{"formula": "In7AlSb8", "sg": "F-43m", "xc": "r²SCAN+rVV10", "V/N [Å^3/atom]": 33.9}
{"formula": "Fe₃Ir", "sg": "P4/mmm", "xc": "OFR2", "V/N [Å^3/atom]": 12.4}
{"formula": "GdPt₂In₇", "sg": "I4/mmm", "xc": "r2SCAN", "V/N [Å^3/atom]": 22.9}
{"formula": "Cu₂ZnSnSe₂S₂", "sg": "Fmm2", "xc": "r2SCAN", "V/N [Å^3/atom]": 21.4}
{"formula": "CsAuTe", "sg": "Pmma", "xc": "r²SCAN+rVV10", "V/N [Å^3/atom]": 38.9, "measured": "volume 39.55 Å³/atom (diffraction)"}
{"formula": "Ga2ZrF6", "sg": "P-3m1", "xc": "HSE06+D3", "V/N [Å^3/atom]": 19.2}
{"formula": "Tl₂Pd₃Se₄", "sg": "Fmmm", "xc": "r2SCAN", "V/N [Å^3/atom]": 24.7}
{"formula": "URuSb₂", "sg": "P4/nmm", "xc": "r2SCAN", "V/N [Å^3/atom]": 22.9}
{"formula": "ErMn₂Si₂", "sg": "I4/mmm", "xc": "r2SCAN", "V/N [Å^3/atom]": 15.5}
{"formula": "Ba₄OF₆", "sg": "P4₂/nmc", "xc": "r2SCAN", "V/N [Å^3/atom]": 21.5}
{"formula": "SrV₄O₁₀", "sg": "P1̄", "xc": "r²SCAN+U", "V/N [Å^3/atom]": 12.8}
{"formula": "ScSn2", "sg": "I41/amd", "xc": "r2SCAN", "V/N [Å^3/atom]": 23.5}
{"formula": "ordered Mg₀.₂₅Zn₀.₇₅O", "sg": "Pmn2₁", "xc": "HSE06", "V/N [Å^3/atom]": 11.9}
{"formula": "Sr₂Cu₃Ga₅", "sg": "Ibam", "xc": "r2SCAN", "V/N [Å^3/atom]": 19.1}
{"formula": "CuGaTeO₆", "sg": "P4₂nm", "xc": "r²SCAN+U", "V/N [Å^3/atom]": 10.3}
{"formula": "CaGeTe₂", "sg": "P4/mmm", "xc": "r2SCAN", "V/N [Å^3/atom]": 29.9}
{"formula": "Mg₅Ta₃N₈", "sg": "R3̄m", "xc": "r2SCAN", "V/N [Å^3/atom]": 10.4}
{"formula": "Tl₂Ir₂O₇ pyrochlore", "xc": "r2SCAN", "V/N [Å^3/atom]": 12.2}
{"formula": "Bi3InTe6", "sg": "Cm", "xc": "r²SCAN+rVV10", "V/N [Å^3/atom]": 34.1}
{"formula": "Sc2Ti2N3", "sg": "I4/mmm", "xc": "r2SCAN", "V/N [Å^3/atom]": 11.9}
{"formula": "NaMn₃S₆", "sg": "P3̄m1", "xc": "r2SCAN", "V/N [Å^3/atom]": 18.7}
{"formula": "ε-Fe2N-type W₂C", "xc": "r2SCAN", "V/N [Å^3/atom]": 12.5}
{"formula": "GeTe₂", "sg": "R3̄m", "xc": "optB86b-vdW", "V/N [Å^3/atom]": 27.5}
{"formula": "orthorhombic Bi₂Se₃", "sg": "Pnma", "xc": "r²SCAN+rVV10", "V/N [Å^3/atom]": 28.4, "measured": "volume 28.11 Å³/atom (diffraction)"}